Computed values

compound  space group  case  theory  remark  result  measured
trigonal Pb3P2Se6  P-3  under uniaxial strain of +2% in the [1-100] direction, other dimensions fixed  DFT-PBEsol  -  calculated minimum direct band gap 1.135 eV  -
trigonal TiHf4S5Se5  P3m1  (0001) plane strained biaxially by -1%  rVV10  doubtful: the gap is so narrow that the bands may be crossed or inverted  calculated minimum direct band gap 0.116 eV  -
Al4SiC4  P63mc  -1% biaxial strain in the (0001) plane  hybrid DFT (HSE06)  -  calculated minimum direct band gap 2.719 eV; directional harmonic mean hole mass ⟨1/mh*⟩⁻¹ 0.993 m₀; strain energy Es 3.560 meV per atom; ⟨σ∥⟩ (tension positive) -5.188 GPa  unstrained Al4SiC4 (hexagonal wurtzite-type Al4SiC4, P63mc): smallest direct gap 3.2 eV (phase modulated spectroscopic ellipsometry)
triclinic C17H22B10  P-1  -  HSE06+D3(BJ)  -  calculated minimum direct band gap 2.748 eV  -
orthorhombic Al4GaSbAs4  Imm2  -  DD-RSH-CAM  -  calculated minimum direct band gap 1.492 eV  -
triclinic C8H9NSe  P-1  (001) plane strained biaxially by +0.75%  MS-B86bl  -  calculated minimum direct band gap 2.322 eV  -
Ga3Al4P6As  R3m  -  hybrid DFT (HSE06)  -  calculated minimum direct band gap 2.429 eV  -
monoclinic F  P21/c  -  DD-r2SCANH  -  calculated minimum direct band gap 11.47 eV  -